We ran r2SCAN+rVV10 on a (101̄1)-oriented CdAs₂O₆ surface (space group P3̄1m, trigonal) and found that its ionization energy is 7.79 eV.
When intermetallic WMnIr₆ (space group P6̄m2, hexagonal) is calculated with DFT (r2SCAN), the density is 20.31 g/cm³, the energy above competing phases is 0 meV/atom, the cohesive energy is 7.05 eV/atom and the states at Fermi level is 0.53 per eV per atom.
When a (100)-oriented surface of yttrium nickel rhodium antimonide (Y₃Ni₂RhSb₃) (space group I4̄m2, tetragonal) (ISPIN = 1) is calculated with DFT (r2SCAN), the work function is 3.70 eV.
We ran HSE06+D3 on beta-CuI (space group P3̄m1, trigonal) and found that its volume is 25.3 Å³/atom. In the lab, CuI (F-43m) shows a volume of 27.74 Å³/atom (diffraction).
We ran r2SCAN+rVV10 on NaLiZnGa2Te5 (space group P212121) and found that its mean surface energy of the equilibrium shape is 0.40 J/m², its share of the equilibrium shape on its main form of face is 36 %, its flatness of the equilibrium shape is 1.1, its elongation of the equilibrium shape is 1.09, its sphericity of the equilibrium shape is 0.94 and its formation energy of a 5 nm particle is -0.555 eV per atom.
We ran DFT (r2SCAN) on magnesium iridium phosphide (MgIr₂P₂) (space group I4/mmm, tetragonal) and found that its net moment is 0.00 μB/atom.
When Ag2BeO4 (space group P4/nmm) is calculated with r2SCAN+rVV10, the volume is 11.7 Å³/atom.
When mercury beryllium telluride (HgBe₇Te₈) (space group Pm, monoclinic) is calculated with DFT (r2SCAN), the net moment is 0.00 μB/atom.
When the (131) surface of HfTi2N3 (space group C2/m) is calculated with DFT (r2SCAN), the work function is 2.46 eV.
When Ti₄C₃Bi (space group P6₃/mmc, hexagonal) is calculated with DFT (r2SCAN), the share of the equilibrium shape on its main form of face is 67 % and the elongation of the equilibrium shape is 1.
We ran r2SCAN+rVV10 on NaNbSeS (space group P63mc) and found that its volume is 18.9 Å³/atom.
When RhSbTe (space group Pnma, orthorhombic) is calculated with DFT (r2SCAN), the shear modulus is 39 GPa and the Young's modulus is 102 GPa.
When a (010)-oriented Al₂GeO₅ surface (space group Cc, monoclinic) is calculated with DFT (r2SCAN), the surface energy is 2.15 J/m2.
We ran DFT (r2SCAN) on iron platinum boride (Fe₄Pt₅B) (space group P1, triclinic) and found that its volume is 13.5 Å³/atom.
We ran DFT (r2SCAN) on HfTaBC (space group Cmcm) and found that its shear modulus is 178 GPa and its Young's modulus is 437 GPa.
When intermetallic Pd₅Cu₄Be₉ (space group P4/mmm, tetragonal) is calculated with hybrid DFT (HSE06), the calculated band gap is 0.00 eV.
We ran r2SCAN+rVV10 on a (010)-oriented beta-SnSe surface and found that its surface energy is 0.26 J/m2.
When potassium technetium oxide (KTcO₃) (space group Pm3̄m, cubic) is calculated with r2SCAN+rVV10, the energy of formation is -1.86 eV/atom.
When a (111)-oriented intermetallic ZrPt₅Al surface (space group P4/mmm, tetragonal) is calculated with DFT (PBEsol), the work function is 4.93 eV.
We ran hybrid DFT (HSE06) on vanadium molybdenum sulfide (VMo₂S₄) (space group C2/m, monoclinic) and found that its calculated least direct gap is 0.83 eV.
When molybdenum aluminum boride (Mo₂AlB₂) (space group P4/mbm, tetragonal) is calculated with DFT (r2SCAN), the net moment is 0.00 μB/atom.
We ran DFT (r2SCAN) on intermetallic YThCo₁₀ (space group P6/mmm, hexagonal) and found that its volume is 14.0 Å³/atom.
When Ta48Ge15S (space group P1) is calculated with DFT (r2SCAN), the density is 14.82 g/cm³, the energy above competing phases is 6 meV/atom, the cohesive energy is 7.26 eV/atom and the states at Fermi level is 0.48 per eV per atom.
We ran r2SCAN+rVV10 on bismuth arsenide (BiAs) (space group R3c, rhombohedral) and found that its barrier to sliding is 11.16 meV/Å² and its barrier to sliding, at the harder gap if there are two is 11.16 meV/Å².